First-principles data

Crystal	Space group	System	Method	Result	observed
galena (PbS)	Fm-3m	-	r²SCAN+rVV10	lattice constant a 5.942 Å	a = 5.97 Å (rock salt, 298 K)
Mg2Pd3Si	R-3m	Al substituting for Si, 1 in 4	r²SCAN	density of states within about 0.4 eV of the Fermi level 0.268 states/eV per atom	-
Rh3Pd	I4/mmm	(100) surface, 7.6 Å film	MACE-MPA-0 (machine-learned potential)	surface energy 2.05 J/m²	-
monoclinic Sb2SeTe2	P2/m, No. 10	-	PET-OMat-S+D3(BJ) (machine-learned potential)	bulk modulus 31 GPa	Sb2SeTe2 (R-3m): bulk modulus 44 GPa (powder, high-pressure X-ray diffraction)